First-principles data

In the lab, Mn (I-43m) at ambient pressure shows a volume of 12.21 Å³/atom (298 K, diffraction). Within MS1, Mn [No. 194] (at 10 GPa, started as P63/mmc) is found to have an average volume per atom of 10 Å³ per atom. Within DFT (PBEsol), elpasolite Cs2KTbCl6 is found to have an average volume per atom of 34 Å³ per atom. Within BEEF-vdW, CdZnSSe [No. 186] is found to have an average volume per atom of 25 Å³ per atom. Ag5Pt2 [No. 139] was studied in r2SCAN+SOC, where its average volume per atom equals 17 Å³ per atom. Within DFT (PBEsol), Hg5Se4Te [No. 156] is found to have an average volume per atom of 30 Å³ per atom. WPt3Se8 [No. 12] was studied in r2SCAN+rVV10, where its average volume per atom equals 22 Å³ per atom. Li3AsO4 [No. 218] was studied in DFT-LDA, where its average volume per atom equals 10 Å³ per atom. TiWO5 [No. 38] (-1% biaxial strain in the (010) plane) was studied in SevenNet-l3i5 (machine-learned potential), where its average volume per atom equals 13 Å³ per atom. In2NP [P3m1] (P3m1 order with 12% unlike pairs) was studied in PET-OMat-S (machine-learned potential), where its average volume per atom equals 21 Å³ per atom. Experiment gives C8H6N2O2S4 (P-1) at ambient pressure a volume of 12.81 Å³/atom (298 K, diffraction). C8H6N2O2S4 [No. 2] (at 1.5 GPa) was studied in rVV10, where its average volume per atom equals 11 Å³ per atom. Within MACE-MPA-0 (machine-learned potential), Hg2Mg6S7Se [No. 156] is found to have an average volume per atom of 25 Å³ per atom. BaMoSbO6 [No. 149] was studied in DFT (PBEsol), where its average volume per atom equals 16 Å³ per atom. CuZn2P2O8 [No. 2] (-1.2% biaxial strain in the (100) plane) was studied in hybrid DFT (HSE06), where its average volume per atom equals 11 Å³ per atom. MoNi3Ag4 [No. 160] was studied in PET-OMat-S (machine-learned potential), where its average volume per atom equals 15 Å³ per atom. Hg3Mg5S7Se [P3m1] was studied in hybrid DFT (HSE06), where its average volume per atom equals 24 Å³ per atom. CdTiN2 [No. 141] was studied in DFT (PBEsol), where its average volume per atom equals 11 Å³ per atom. LaCoSb [No. 109] was studied in r2SCAN+rVV10, where its average volume per atom equals 23 Å³ per atom. CdSb2 [No. 205] was studied in DFT-LDA, where its average volume per atom equals 28 Å³ per atom. In the lab, BaAu2 (P6/mmm) shows a volume of 27.44 Å³/atom (diffraction). Within DFT (PBEsol), BaAu2 [No. 65] is found to have an average volume per atom of 27 Å³ per atom. Experimentally, unstrained Sr3Cr2O8 (R-3m) has a volume of 13.89 Å³/atom (diffraction). Sr3Cr2O8 [R-3m] (-0.75% uniaxial strain along [0001]) was studied in MACE-MPA-0 (machine-learned potential), where its average volume per atom equals 14 Å³ per atom. Within DFT (PBEsol), Ga3AlPSb3 [No. 160] (+1% biaxial strain in the (0001) plane) is found to have an average volume per atom of 27 Å³ per atom. ψ-Au3In2 was studied in DFT (PBEsol), where its average volume per atom equals 21 Å³ per atom. Ti3SbO2 [No. 164] was studied in HISS, where its average volume per atom equals 13 Å³ per atom. Within CHGNet 0.3.0 (machine-learned potential), Co9ZnGa2 [No. 123] (-4.5% biaxial strain in the (001) plane) is found to have an average volume per atom of 11 Å³ per atom. Mo12IrPt3 [Fm-3] was studied in SevenNet-0 (machine-learned potential), where its average volume per atom equals 16 Å³ per atom. Within DFT (r2SCAN), La3ScPt4 [No. 123] is found to have an average volume per atom of 23 Å³ per atom. Within GFN1-xTB (tight binding), Mo3WSe8 [No. 160] (remark: doubtful: it relaxed to a cell whose proportions differ from the given one's by over 8%) is found to have an average volume per atom of 20 Å³ per atom. Within DFT (PBEsol), CuPt-ordered Ga2PAs [R3m] (at 1 GPa) is found to have an average volume per atom of 21 Å³ per atom. Within PET-OMat-S (machine-learned potential), Zr4MnPd3 [No. 123] is found to have an average volume per atom of 18 Å³ per atom. Within DFT (PBEsol), Co3Ni [No. 187] (at 16 GPa) is found to have an average volume per atom of 10 Å³ per atom. Within PET-OMat-S (machine-learned potential), ScMnPd6 [P4/mmm] is found to have an average volume per atom of 16 Å³ per atom. As measured, CuF2 (P21/c) has a volume of 11.45 Å³/atom (diffraction). Within DFT-LDA, rutile-type CuF2 [No. 136] (remark: not the ground state) is found to have an average volume per atom of 11 Å³ per atom.